HSE06 run on CaInVF6 [P312] finished: volume per atom = 18.3 Å³ per atom
PET-OMAD-S (machine-learned potential) run on Sr2Mg2SiSn [P21/m] finished: volume per atom = 27.2 Å³ per atom
Stillinger-Weber (force field) run on Cd5Zn2Se2Te5 [R3m], +1.6% strain applied along the [0001] axis finished: volume per atom = 30.6 Å³ per atom
PBEsol run on Pt2NiAgCu8 [P2/m] finished: volume per atom = 12.4 Å³ per atom
HSE06+D3 run on krypton [P63/mmc] finished: volume per atom = 55.6 Å³ per atom
PBEsol run on Na2CuF4 [P21/c], +1.2% (010) biaxial strain finished: volume per atom = 12.4 Å³ per atom [lab value: unstrained Na2CuF4 (P21/c): volume 12.26 Å³/atom (diffraction)]
WC run on Sc2MnZn [Cmmm], spins 120° spiral finished: volume per atom = 16.7 Å³ per atom
MACE-MPA-0 (machine-learned potential) run on Mo3Ir2Cu3 [R32] finished: volume per atom = 14.3 Å³ per atom
MACE-MPA-0 (machine-learned potential) run on Ta2N2SO [P-1] finished: volume per atom = 12.6 Å³ per atom
PET-MAD-S 1.6 (machine-learned potential) run on Sc2CuAgO4 [C2/m] finished: volume per atom = 13.2 Å³ per atom
MS-PBEl run on Ag2Al2S3Te [C2] finished: volume per atom = 23.7 Å³ per atom
MACE-MPA-0 (machine-learned potential) run on K2AuCuSe2 [C2/m], -1.5% (010) biaxial strain finished: volume per atom = 31.9 Å³ per atom
LDA run on Sc2Ni9Ga [P4/mmm], -2.4% (001) biaxial strain (remark: doubtful) finished: volume per atom = 11.2 Å³ per atom
PET-MAD-S 1.6 (machine-learned potential) run on BaInTe2F [P4/mmm] finished: volume per atom = 29.8 Å³ per atom
rev-vdW-DF2 run on PbHgSe2 [Amm2], at a pressure of 2 GPa finished: volume per atom = 25.2 Å³ per atom
CHGNet 0.3.0 (machine-learned potential) run on cubic SrVO3, +1% strain applied along the [110] axis finished: volume per atom = 12.0 Å³ per atom [lab value: unstrained SrVO3 (Pm-3m): volume 11.33 Å³/atom (diffraction)]
PET-OMat-S+D3(BJ) (machine-learned potential) run on TaNb2AsO10 [Cm], at a pressure of 8 GPa finished: volume per atom = 12.0 Å³ per atom
MACE-MPA-0 (machine-learned potential) run on KAu2P [I-42d], +1.5% (001) biaxial strain (remark: doubtful) finished: volume per atom = 32.2 Å³ per atom
rev-vdW-DF2 run on Ta2SnS4Se2 [P3m1] finished: volume per atom = 21.5 Å³ per atom
r2SCAN run on AuCu2GaS4 [C2] finished: volume per atom = 19.1 Å³ per atom
MACE-MPA-0 (machine-learned potential) run on beta-HgS [F-43m], +0.75% biaxial strain in the (001) plane finished: volume per atom = 27.2 Å³ per atom [lab value: unstrained HgS (F-43m): volume 25.05 Å³/atom (diffraction)]
PBEsol run on Ti4Mo3 [C2/m], +3% biaxial strain in the (100) plane finished: volume per atom = 16.0 Å³ per atom
SevenNet-l3i5 (machine-learned potential) run on SrLa2ZrO6 [R-3] finished: volume per atom = 16.5 Å³ per atom
r²SCAN+SOC run on Ag3In5 [Pmmm] finished: volume per atom = 21.9 Å³ per atom